Within r2SCAN+rVV10, cubic perovskite TlMnCl3 (Pm-3m) is found to have a conduction-band density of states effective mass of 2.74 m₀, a m*e along the lightest axis of 1.25 m₀, an electron effective mass in the heaviest direction of 1.25 m₀, a splitting between the lowest and next conduction bands at the conduction band minimum of 0.28 eV, a DOS effective mass md* for holes of 13.66 m₀ and a mh* along the lightest direction of 2.56 m₀. Within DFT (r2SCAN), CaBi₂O₄ (I4/mmm) is found to have a conduction-band density of states effective mass of 0.35 m₀, a m*e along the lightest axis of 0.22 m₀, an electron effective mass in the heaviest direction of 0.92 m₀, a splitting between the lowest and next conduction bands at the conduction band minimum of 3.34 eV, a DOS effective mass md* for holes of 2.54 m₀ and a mh* along the lightest direction of 0.78 m₀. Within DFT (r2SCAN), BaMg₂N₂ (P-3m1) is found to have a conduction-band density of states effective mass of 1.42 m₀, a m*e along the lightest axis of 0.42 m₀, an electron effective mass in the heaviest direction of 1.59 m₀, a splitting between the lowest and next conduction bands at the conduction band minimum of 3.82 eV, a DOS effective mass md* for holes of 1.53 m₀ and a mh* along the lightest direction of 0.62 m₀. Within r2SCAN+rVV10, HfZrSe₂S₄ (Pm) is found to have a conduction-band density of states effective mass of 1.13 m₀, a m*e along the lightest axis of 0.10 m₀, an electron effective mass in the heaviest direction of 11.04 m₀, a splitting between the lowest and next conduction bands at the conduction band minimum of 0.86 eV, a DOS effective mass md* for holes of 4.20 m₀ and a mh* along the lightest direction of 0.64 m₀. γ-silver iodide was studied in r2SCAN+D4, where its conduction-band density of states effective mass equals 0.21 m₀, its minimum CB to CB+1 separation ΔE_min around the CBM equals 4.32 eV, its m*e along the lightest axis equals 0.22 m₀, its electron effective mass in the heaviest direction equals 0.22 m₀, its splitting between the lowest and next conduction bands at the conduction band minimum equals 4.51 eV and its DOS effective mass md* for holes equals 2.17 m₀. Measurements on AgI (phase not stated) find an electron mass of 0.53 m_e (weighted average over directions). Within DFT (r2SCAN), Zn₄P₂Se (P4₂/nmc) is found to have a conduction-band density of states effective mass of 0.70 m₀, a m*e along the lightest axis of 0.20 m₀, an electron effective mass in the heaviest direction of 23.55 m₀, a splitting between the lowest and next conduction bands at the conduction band minimum of 0.04 eV, a DOS effective mass md* for holes of 1.40 m₀ and a mh* along the lightest direction of 0.53 m₀. Li₄(OH)₂Se (C2/m) was studied in r2SCAN+D4, where its conduction-band density of states effective mass equals 0.50 m₀, its minimum CB to CB+1 separation ΔE_min around the CBM equals 1.91 eV, its m*e along the lightest axis equals 0.36 m₀, its electron effective mass in the heaviest direction equals 0.64 m₀, its splitting between the lowest and next conduction bands at the conduction band minimum equals 2.12 eV and its DOS effective mass md* for holes equals 5.07 m₀. Within r2SCAN+rVV10, K₂NiPt₂Te₄ (Fmmm) is found to have a conduction-band density of states effective mass of 0.76 m₀, a m*e along the lightest axis of 0.34 m₀, an electron effective mass in the heaviest direction of 0.68 m₀, a splitting between the lowest and next conduction bands at the conduction band minimum of 1.10 eV, a DOS effective mass md* for holes of 0.98 m₀ and a mh* along the lightest direction of 0.41 m₀. Ag2PdCl4 (Cmce) was studied in DFT (r2SCAN), where its conduction-band density of states effective mass equals 4.781 m₀, its m*e along the lightest axis equals 3.297 m₀, its electron effective mass in the heaviest direction equals 4.063 m₀, its splitting between the lowest and next conduction bands at the conduction band minimum equals 0.16 eV, its DOS effective mass md* for holes equals 1.385 m₀ and its mh* along the lightest direction equals 0.969 m₀. Within r2SCAN+rVV10, cubic barium stannate (Pm-3m) is found to have a conduction-band density of states effective mass of 0.20 m₀, a m*e along the lightest axis of 0.21 m₀, an electron effective mass in the heaviest direction of 0.21 m₀, a splitting between the lowest and next conduction bands at the conduction band minimum of 3.83 eV, a DOS effective mass md* for holes of 6.36 m₀ and a mh* along the lightest direction of 1.92 m₀. Measurements on BaSnO3 (Pm-3m) find an electron mass of 0.4 m_e (film, 298 K, La-doped, epitaxial on (001) SrTiO3, from thermopower vs carrier density). AlSiSe3 (R-3) was studied in r2SCAN+rVV10, where its conduction-band density of states effective mass equals 0.20 m₀, its m*e along the lightest axis equals 0.16 m₀, its electron effective mass in the heaviest direction equals 0.38 m₀, its splitting between the lowest and next conduction bands at the conduction band minimum equals 1.00 eV, its DOS effective mass md* for holes equals 2.83 m₀ and its mh* along the lightest direction equals 0.84 m₀. Cr₂Se₂BrCl (Pmm2) was studied in r2SCAN+rVV10, where its conduction-band density of states effective mass equals 2.14 m₀, its m*e along the lightest axis equals 0.21 m₀, its electron effective mass in the heaviest direction equals 12.38 m₀, its splitting between the lowest and next conduction bands at the conduction band minimum equals 0.21 eV, its DOS effective mass md* for holes equals 0.83 m₀ and its mh* along the lightest direction equals 0.22 m₀. Within DFT (r2SCAN), InSn₂Br₅ (I4/mcm) is found to have a conduction-band density of states effective mass of 1.16 m₀, a m*e along the lightest axis of 0.34 m₀, a splitting between the lowest and next conduction bands at the conduction band minimum of 0.85 eV, a DOS effective mass md* for holes of 3.03 m₀, a mh* along the lightest direction of 0.93 m₀ and an effective hole mass mh* along the direction of largest mass of 1.11 m₀. SrCdSn2O6 (R3) was studied in DFT (r2SCAN), where its conduction-band density of states effective mass equals 0.25 m₀, its m*e along the lightest axis equals 0.25 m₀, its electron effective mass in the heaviest direction equals 0.25 m₀, its splitting between the lowest and next conduction bands at the conduction band minimum equals 3.12 eV, its DOS effective mass md* for holes equals 7.03 m₀ and its mh* along the lightest direction equals 2.83 m₀. Within r2SCAN+D4, molybdenum sulfide selenide (MoSeS) (P-6m2) is found to have a conduction-band density of states effective mass of 1.95 m₀, a minimum CB to CB+1 separation ΔE_min around the CBM of 0.92 eV, a m*e along the lightest axis of 0.42 m₀, a splitting between the lowest and next conduction bands at the conduction band minimum of 0.97 eV, a DOS effective mass md* for holes of 0.85 m₀ and a minimum splitting between the top two valence bands near the VBM of 0.38 eV. indium telluride chloride (InTeCl) (C2/m) was studied in r2SCAN+rVV10, where its conduction-band density of states effective mass equals 0.41 m₀, its m*e along the lightest axis equals 0.28 m₀, its electron effective mass in the heaviest direction equals 0.66 m₀, its splitting between the lowest and next conduction bands at the conduction band minimum equals 1.91 eV, its DOS effective mass md* for holes equals 4.07 m₀ and its mh* along the lightest direction equals 0.60 m₀. Within r2SCAN+rVV10, rock-salt AgBr (Fm-3m) is found to have a conduction-band density of states effective mass of 0.22 m₀, a m*e along the lightest axis of 0.22 m₀, an electron effective mass in the heaviest direction of 0.22 m₀, a DOS effective mass md* for holes of 5.19 m₀, a mh* along the lightest direction of 0.66 m₀ and an effective hole mass mh* along the direction of largest mass of 0.66 m₀. As measured, AgBr (Fm-3m) has an electron mass of 0.215 m_e and a hole mass of 1.11 m_e (weighted average). Within r2SCAN+D4, 2H-tungsten diselenide is found to have a conduction-band density of states effective mass of 1.72 m₀, a minimum CB to CB+1 separation ΔE_min around the CBM of 0.58 eV, a m*e along the lightest axis of 0.50 m₀, an electron effective mass in the heaviest direction of 0.55 m₀, a splitting between the lowest and next conduction bands at the conduction band minimum of 0.80 eV and a DOS effective mass md* for holes of 0.84 m₀. BiSiTe3 (R-3) was studied in DFT (r2SCAN), where its conduction-band density of states effective mass equals 0.17 m₀, its lightest-direction me* (r2SCAN) equals 0.13 m₀, its r2SCAN electron effective mass along the heaviest direction equals 0.39 m₀, its splitting between the lowest and next conduction bands at the conduction band minimum equals 0.57 eV, its DOS effective mass md* for holes equals 0.42 m₀ and its mh* along the lightest direction equals 0.30 m₀. Ag₄I₃Br (Pm-3m) was studied in r2SCAN+rVV10, where its conduction-band density of states effective mass equals 0.29 m₀, its m*e along the lightest axis equals 0.29 m₀, its electron effective mass in the heaviest direction equals 0.29 m₀, its splitting between the lowest and next conduction bands at the conduction band minimum equals 0.51 eV, its DOS effective mass md* for holes equals 1.51 m₀ and its mh* along the lightest direction equals 0.49 m₀. Within DFT (r2SCAN), La3Si6N11 (P4bm) is found to have a conduction-band density of states effective mass of 5.80 m₀, a m*e along the lightest axis of 1.79 m₀, an electron effective mass in the heaviest direction of 30.96 m₀, a splitting between the lowest and next conduction bands at the conduction band minimum of 0.04 eV, a DOS effective mass md* for holes of 1.60 m₀ and a mh* along the lightest direction of 1.21 m₀. Ag₂HgSI₂ (Cmc2₁) was studied in r2SCAN+D4, where its conduction-band density of states effective mass equals 0.28 m₀, its minimum CB to CB+1 separation ΔE_min around the CBM equals 1.05 eV, its m*e along the lightest axis equals 0.24 m₀, its electron effective mass in the heaviest direction equals 0.35 m₀, its splitting between the lowest and next conduction bands at the conduction band minimum equals 1.18 eV and its DOS effective mass md* for holes equals 2.17 m₀. Within r2SCAN+D4, Li₅CuI₆ (P31m) is found to have a conduction-band density of states effective mass of 0.36 m₀, a minimum CB to CB+1 separation ΔE_min around the CBM of 1.04 eV, a m*e along the lightest axis of 0.35 m₀, an electron effective mass in the heaviest direction of 0.39 m₀, a splitting between the lowest and next conduction bands at the conduction band minimum of 1.11 eV and a DOS effective mass md* for holes of 11.18 m₀. Within r2SCAN+rVV10, Rb₂NaTlI₆ (Fm-3m) is found to have a conduction-band density of states effective mass of 0.17 m₀, a m*e along the lightest axis of 0.19 m₀, an electron effective mass in the heaviest direction of 0.19 m₀, a splitting between the lowest and next conduction bands at the conduction band minimum of 3.90 eV, a DOS effective mass md* for holes of 5.30 m₀ and a mh* along the lightest direction of 1.33 m₀. lead zirconate (PbZrO₃) (Amm2) was studied in DFT (r2SCAN), where its conduction-band density of states effective mass equals 0.59 m₀, its m*e along the lightest axis equals 0.34 m₀, its electron effective mass in the heaviest direction equals 0.43 m₀, its splitting between the lowest and next conduction bands at the conduction band minimum equals 1.16 eV, its DOS effective mass md* for holes equals 0.71 m₀ and its mh* along the lightest direction equals 0.40 m₀. Within DFT (r2SCAN), LiCa₃Ag₂P₃ (Amm2) is found to have a conduction-band density of states effective mass of 0.23 m₀, a m*e along the lightest axis of 0.19 m₀, an electron effective mass in the heaviest direction of 0.38 m₀, a splitting between the lowest and next conduction bands at the conduction band minimum of 0.75 eV, a DOS effective mass md* for holes of 0.33 m₀ and a mh* along the lightest direction of 0.13 m₀. Within r2SCAN+rVV10, TlIn₃I₂Br₂ (P2₁/m) is found to have a conduction-band density of states effective mass of 0.41 m₀, a m*e along the lightest axis of 0.18 m₀, an electron effective mass in the heaviest direction of 0.42 m₀, a splitting between the lowest and next conduction bands at the conduction band minimum of 0.76 eV, a DOS effective mass md* for holes of 0.68 m₀ and a mh* along the lightest direction of 0.16 m₀. Ac2Th2O6Te (Cmcm) was studied in DFT (r2SCAN), where its conduction-band density of states effective mass equals 8.53 m₀, its m*e along the lightest axis equals 2.55 m₀, its splitting between the lowest and next conduction bands at the conduction band minimum equals 0.33 eV, its DOS effective mass md* for holes equals 6.79 m₀, its mh* along the lightest direction equals 0.42 m₀ and its VB1–VB2 splitting at the VBM equals 0.01 eV. Cs2TeSe4 (C2/m) was studied in r2SCAN+rVV10, where its conduction-band density of states effective mass equals 0.64 m₀, its m*e along the lightest axis equals 0.30 m₀, its electron effective mass in the heaviest direction equals 1.68 m₀, its splitting between the lowest and next conduction bands at the conduction band minimum equals 0.94 eV, its DOS effective mass md* for holes equals 2.73 m₀ and its mh* along the lightest direction equals 0.54 m₀. TlAgS (Pnma) was studied in DFT (r2SCAN), where its conduction-band density of states effective mass equals 0.58 m₀, its m*e along the lightest axis equals 0.20 m₀, its electron effective mass in the heaviest direction equals 1.02 m₀, its splitting between the lowest and next conduction bands at the conduction band minimum equals 0.74 eV, its DOS effective mass md* for holes equals 1.06 m₀ and its mh* along the lightest direction equals 0.48 m₀. Within r2SCAN+D4, rhombohedral arsenic telluride is found to have a conduction-band density of states effective mass of 0.28 m₀, a minimum CB to CB+1 separation ΔE_min around the CBM of 0.30 eV, a m*e along the lightest axis of 0.07 m₀, an electron effective mass in the heaviest direction of 0.15 m₀, a splitting between the lowest and next conduction bands at the conduction band minimum of 0.46 eV and a DOS effective mass md* for holes of 1.14 m₀. Experimentally, As2Te3 (C2/m) has an electron mass of 0.36 m_e (300 K). Tl₂MnVCl₆ (Fm-3m) was studied in r2SCAN+U+rVV10, where its conduction-band density of states effective mass equals 1.01 m₀, its minimum CB to CB+1 separation ΔE_min around the CBM equals 0.18 eV, its m*e along the lightest axis equals 0.79 m₀, its electron effective mass in the heaviest direction equals 0.79 m₀, its splitting between the lowest and next conduction bands at the conduction band minimum equals 0.18 eV and its DOS effective mass md* for holes equals 10.04 m₀.